LiIrS₂ in P6₃/mmc | vdW-DF-cx | volume: 17 Å³ per atom
Ba2MgAs2 in Cmc21 | PBEsol+D3(BJ) (remark: doubtful: it includes the strain energy of another functional's geometry) | formation energy: -1.0 eV per atom
BeLi₂Cl₄ in I4̄2m | HSE06 | electron effective mass: 0.49 electron masses
SnS₂ in Pbcn | r²SCAN | volume: 22 Å³ per atom
Ca₆Se₃S₂ in C2/m | LDA | lowest optical phonon at the zone centre (negative if imaginary): 111.1 cm⁻¹
Ga2TeSe in P-6m2, -1.2% uniaxial strain along [11-20] | r²SCAN | calculated smallest direct gap: 0.752 eV; vs experiment: GaTe0.5Se0.5 (alloy, monoclinic, C2/m): band gap 1.8 eV (nanostructure, photoluminescence)
Sc₂TiRh₃ in P4/mmm | HSE06 | density of states within about 0.2 eV of the Fermi level: 0.551 states/eV per atom
Y₄SbAs₃ in Pm3̄m | r²SCAN | shear modulus (Hill average): 51.66 GPa | Young's modulus (Hill average): 126.3 GPa | highest zone-centre vibration of the computed cell: 215.0 cm⁻¹ | energy of mixing from YSb and YAs in the Fm-3m structure: 48.25 meV/atom | Poisson's ratio (Hill average): 0.222 | longitudinal speed of sound in a polycrystal: 5.084 km/s